Calculated properties

Q: What does DFT-r2SCAN give for orthorhombic SmReB₂ (Pnma, #62) (remark: 4f moments left out)?
A: The magnetic moment is 0.00 μB/atom.

Task: estimate the r²SCAN+U result for Ni2F5 (C2/c).
Answer: density 4.52 g/cm³ and energy above competing phases 69 meV/atom

Q: What does DFT-r2SCAN give for hexagonal KTlSeO₃ (P6₃, #173)?
A: The magnetic moment is 0.00 μB/atom.

Q: What does DFT-r2SCAN give for cubic Cu₆ZrWS₈ (F4̄3m, #216)?
A: The magnetic moment is 0.00 μB/atom.

Task: estimate the DFT-r2SCAN result for monoclinic Rb₂NaVO₄ (P2₁/m, #11).
Answer: magnetic moment 0.00 μB/atom

Task: estimate the DFT-r2SCAN result for trigonal Fe₃Si₂Te₆ (P3̄1c, #163).
Answer: formation energy -0.01 eV/atom

Task: estimate the HSE06+D3 result for monoclinic FeF₃·2H₂O (C2/m, #12).
Answer: computed least direct gap 5.03 eV and density 2.52 g/cm³

Task: estimate the DFT-r2SCAN result for orthorhombic CsKPt (Pnma, #62).
Answer: magnetic moment 0.00 μB/atom

Q: What does DD-RSH-CAM with spin-orbit coupling give for orthorhombic Ca₂PbCl₆ (Immm, #71)?
A: The computed band gap is 5.86 eV.

Task: estimate the r²SCAN+U result for tetragonal CrTcSbO₆ (P4̄2₁m, #113).
Answer: largest altermagnetic splitting 0.14 eV, mean altermagnetic splitting 0.025 eV and lead of the best altermagnetic order over the best other 4.9 meV per magnetic atom

Task: estimate the r²SCAN0 result for CsCl-type rubidium bromide (Pm3̄m, #221).
Answer: formation energy -2.02 eV/atom
In the lab, RbBr (Fm-3m) shows a formation enthalpy of -95.82 kcal/mol (298 K).

Q: What does r²SCAN+U give for rhombohedral K₃Cr₄F₁₂ (R3̄, #148)?
A: The formation energy is -2.92 eV/atom.

Task: estimate the DFT-HSE06 result for monoclinic La₂CeO₅ (P2₁/m, #11).
Answer: computed least direct gap 3.62 eV

Q: What does DFT-r2SCAN give for rhombohedral nickel carbodiimide (R3̄m, #166)?
A: The volume is 9.8 Å³/atom.
In experiments on NiCN2 (P63/mmc), the volume is 9.98 Å³/atom (293 K, diffraction).

Q: What does r²SCAN+rVV10 give for rhombohedral magnesium hexafluorostannate (R3̄, #148)?
A: The computed least direct gap is 6.34 eV.

Q: What does PBE+U give for La2CoO4 (I4/mmm)?
A: The computed least direct gap is 2.12 eV.